trigonal indium gallium nitride (In$_{2}$GaN$_{3}$) [P$\bar{3}$m1], +3% biaxial strain parallel to (0001); DFT-PBEsol; strain perpendicular to the (0001) plane: -1.476 %
KO3Br [R3m]; DFT-PBEsol; directionally averaged hole effective mass (harmonic mean): 1.349 m_e; polycrystalline shear modulus in the Voigt-Reuss-Hill approximation: 14.60 GPa; E$_{VRH}$: 35.66 GPa; elastic modulus C$_{11}$: 48.69 GPa; elastic modulus C$_{12}$: 14.63 GPa
NaCl-type yttrium monosulphide, -1.6% biaxial strain parallel to (001); DFT-r2SCAN; atomic volume: 20 A^3/atom; vs experimental value: unstrained YS (Fm-3m): volume 20.65 Å³/atom (diffraction)
cubic boron monophosphide, -2.4% biaxial strain parallel to (001); DFT-PBEsol; atomic volume: 11 A^3/atom; vs experimental value: unstrained BP (F-43m): volume 11.77 Å³/atom (diffraction)
NiAs-type CuSn, -1% strain applied along the [0001] axis; DFT-PBEsol; intrinsic resistivity at 300 K: 5 micro-ohm cm
cubic ordered Ga$_{0.25}$Al$_{0.75}$As [P$\bar{4}$3m]; GFN1-xTB (tight binding); atomic volume: 22 A^3/atom
zinc-blende ZnO; DFT-PBE; E − E$_{WZ}$: 7.07 meV per atom
BaPd [Cmcm]; vdW-DF2; E$_{f}$: -0.9 eV atom⁻¹